Computed values

When Mg2Zn2CrN4S in C2 is calculated with r²SCAN, the net moment is 0.00 μB/atom.
We ran r²SCAN on AlGeAsO6 in P42nm and found that its net moment is 0.00 μB/atom.
We ran r2SCAN+rVV10 on LiPdF6 in R-3 and found that its net moment is 0.12 μB/atom.
We ran r²SCAN on SmRu2Si2 in P21/m (remark: 4f moments left out) and found that its net moment is 0.00 μB/atom.
When ScNbFeAl3 in R-3m is calculated with r²SCAN, the net moment is 0.35 μB/atom.
We ran r²SCAN on Fe2Co4NiAl3 in R-3m and found that its net moment is 1.10 μB/atom.
We ran r²SCAN on Zr35Po in P-6m2 and found that its net moment is 0.00 μB/atom.
When Nb2BS2 in R-3m is calculated with r2SCAN+rVV10, the net moment is 0.00 μB/atom.
When Sr2ZrTi2O8 in P1 is calculated with r²SCAN, the net moment is 0.00 μB/atom.
When Co2NiSi in F-43m is calculated with r²SCAN, the net moment is 0.89 μB/atom.
We ran r²SCAN on Zr3Fe2Ge2Si in Cmcm (remark: the magnetic order is undecided) and found that its net moment is 0.53 μB/atom.
We ran r²SCAN on HfTaMo2C4 in Pnnm and found that its net moment is 0.00 μB/atom.
When Hf3CBi in Cmcm is calculated with r²SCAN, the net moment is 0.00 μB/atom.
We ran HSE06+D3 on ReTeSeCl4 in I-4 and found that its net moment is 0.00 μB/atom.
When Ho2Mn2O7 (Fd-3m) is measured, the saturation moment per atom is 1.218 μB (powder, 5 K, magnetization versus field). When Ho2Mn2O7 pyrochlore is calculated with r2SCAN+U (remark: 4f moments left out), the net moment is 0.55 μB/atom.
When SrHf2(CN2)5 in Pmmm is calculated with r²SCAN, the net moment is 0.00 μB/atom.
We ran r²SCAN on Ba2Ca(BO3)2 in C2/m and found that its net moment is 0.00 μB/atom.
We ran r²SCAN on PtCr2O6 in P42/mnm and found that its net moment is 0.44 μB/atom.
We ran r²SCAN on Rh3S8 in R-3 and found that its net moment is 0.00 μB/atom.
When Ga4Al2SbAs5 in P3m1 is calculated with r2SCAN+rVV10, the net moment is 0.00 μB/atom.
We ran r²SCAN on langbeinite (sulfate of potash magnesia) and found that its net moment is 0.00 μB/atom.
When PdSeO4 in C2/c is calculated with r2SCAN+rVV10, the net moment is 0.00 μB/atom.
We ran r2SCAN+rVV10 on In8Se7S5 in Imm2 and found that its net moment is 0.00 μB/atom.
We ran r2SCANh on diyttrium trisulfide in Fddd and found that its net moment is 0.00 μB/atom.